Computed values

Q: What does rVV10 give for monoclinic WMoO6 [Pm, no. 6] (+3% biaxial strain in the (001) plane) (remark: doubtful)?
A: The electron effective mass m* is 1.29 m0.

Task: estimate the PBE+D3(BJ) result for rhombohedral LiYPCl [R3m, no. 160] (+2.25% biaxial strain in the (0001) plane).
Answer: strain along the (0001) plane normal -1.506 %

Q: What does DFT-LDA give for Ti4S7Te [Pm] (-1% biaxial strain in the (001) plane)?
A: The computed band gap Eg is 0.00 eV.

Q: What does HSE06 hybrid DFT give for monoclinic Cs2Ge2Cl3Br3 [Cm, no. 8]?
A: The computed band gap Eg is 0.72 eV.

Task: estimate the DFT (PBEsol) result for hexagonal Fe3SSe2 [P6_3/mmc, no. 194] (remark: doubtful).
Answer: magnetization M 0.05 μ_B/atom

Task: estimate the DFT (PBEsol) result for trigonal Zn2SSe [P3m1, no. 156] (at 1 GPa).
Answer: volume per atom 20.5 Å³/atom

Q: What does PBE+U give for orthorhombic Ag5CoO4 [Pmn2_1, no. 31]?
A: The E_form is -0.46 eV atom⁻¹.

Q: What does DFT (PBEsol) give for gray As [R-3m]?
A: The density ρ is 5.965 g/cm³, the average distance from each atom to its closest neighbor is 2.532 Å, the cell length a is 3.782 Å, the lattice constant c is 10.10 Å and the average of the 6 shortest interatomic distances from the As site is 2.776 Å.
Experiment gives it a density of 5.73 g/cm³ (grey, trigonal, 298 K) and a = 3.762, c = 10.542 Å (diffraction).